Simulation summary

| crystal | symmetry | case | method | remark | result | lab value |
|---|---|---|---|---|---|---|
| LiZnPS4 | I-4 | under 0.5 GPa pressure | HSE06@PBE | - | calculated VBM–CBM gap 3.78 eV | LiZnPS4 (I-4) at ambient pressure: band gap 3.38 eV (powder, optical gap) |
| MnRh | Pm-3m | - | PBEsol | - | volume per atom 13.3 A^3/atom | volume 14.10 Å³/atom (diffraction) |
| SrCaFeBiO6 | F-43m | constrained to the BaCaFeBiO6 lattice | PBEsol | - | magnetic moment 0.29 μB per atom | - |
| PtCoSi2 | Pmn2_1 | - | LDA (VWN) | - | electronic density of states near the Fermi level (within about 0.2 eV) 0.212 states/eV per atom | - |
| In3Sb | Pmm2 | under biaxial strain of -3.6% in the (100) plane, other dimensions fixed | LDA | - | average in-plane normal stress (+ tensile, − compressive) -5.049 GPa | - |
| willemite-II Si3N4 | I-43d | biaxial ε_∥ = +1%, (001) plane | PBE | - | volume per atom 9.8 A^3/atom | unstrained Si3N4 (P63/m): volume 10.40 Å³/atom (295 K, diffraction) |
| RbCsMg2F6 | P4/mmm | - | PBEsol | - | volume per atom 13.9 A^3/atom | - |
| In2SeS | P6_3mc | - | PBE+D3 | - | reciprocal of the direction-averaged inverse hole effective mass 0.204 m0 | - |
| Nb3W2Mo | P3m1 | - | PBE | - | electronic density of states near the Fermi level (within about 0.2 eV) 0.649 states/eV per atom | - |
| IrSn2 | Fm-3m | - | PBE | - | elastic stiffness c44 30.82 GPa | - |
| spinel CdAl2O4 | Fd-3m | - | CHGNet 0.3.0 (machine-learned potential) | - | shear modulus (VRH average) 54.16 GPa; Hill Young's modulus E_H 146.9 GPa; elastic stiffness c11 207.3 GPa; elastic stiffness c12 152.2 GPa; elastic stiffness c44 84.95 GPa; Poisson's ratio (Voigt–Reuss–Hill average) 0.356 | - |
| Al2AsSb | Pmm2 | - | r2SCAN | - | electron band mass 0.24 m0 | - |
| Sn2PbSi | P3m1 | - | PET-MAD-S 1.6 (machine-learned potential) | - | lowest zone-center optical phonon frequency (negative if imaginary) 31.44 1/cm | - |
| Pd3Nb2S8 | Pbam | - | PET-OMat-S (machine-learned potential) | - | shear modulus (VRH average) 16.18 GPa; Hill Young's modulus E_H 39.88 GPa; Poisson's ratio (Voigt–Reuss–Hill average) 0.233; v_L (polycrystal) 3.210 km s⁻¹; transverse acoustic velocity v_T in polycrystalline form 1.895 km s⁻¹; Debye temperature (elastic) 224.5 K | - |
| CdSnSe2 | P4mm | on the lattice of CdSnS2 | r2SCAN+rVV10 | - | electronic density of states near the Fermi level (within about 0.2 eV) 0.212 states/eV per atom; average Fermi velocity 3.700 10⁵ m/s | - |
| tetragonal K2TeBr6 | - | - | HSE06@PBE | - | calculated VBM–CBM gap 2.87 eV | K2TeBr6 (P21/c): optical gap 2.17 eV (optical) |
| Na5Cl3Br2 | Immm | - | PET-OMat-S (machine-learned potential) | - | shear modulus (VRH average) 12.99 GPa; Hill Young's modulus E_H 32.52 GPa | - |
| Mo3RuCo2Si3 | P3m1 | - | WC | doubtful: it includes the strain energy of another functional's geometry | heat of formation -0.09 eV atom⁻¹ | - |
| InBN2 | Cm | +3% axial strain along [010] at fixed cross-section | PBEsol | - | strain energy E_s 15.21 meV atom⁻¹; uniaxial tensile stress (negative in compression) 14.22 GPa | - |
| GaP | - | biaxial ε_∥ = -2%, (001) plane | GW (G0W0@PBE) | - | calculated E_g^dir 2.459 eV | unstrained GaP (zincblende, F-43m): smallest direct gap 2.78 eV (300 K, at zone centre) |
| Ge2HfSnO6 | P4/mmm | - | MACE-MPA-0 (machine-learned potential) | without LO-TO splitting | highest Γ-point phonon frequency 805 1/cm | - |
| HfTi3N4 | R-3m | ε_[0001] = -1%, uniaxial | r2SCAN | - | average lateral strain 0.267 % | - |
| Sr3AlNbO7 | I4mm | biaxial ε_∥ = +0.5%, (001) plane | PBEsol | - | out-of-plane strain normal to (001) -0.472 % | - |
| MgCo2O4 | Pmmn | - | r2SCAN+rVV10 | - | volume per atom 9.4 A^3/atom | - |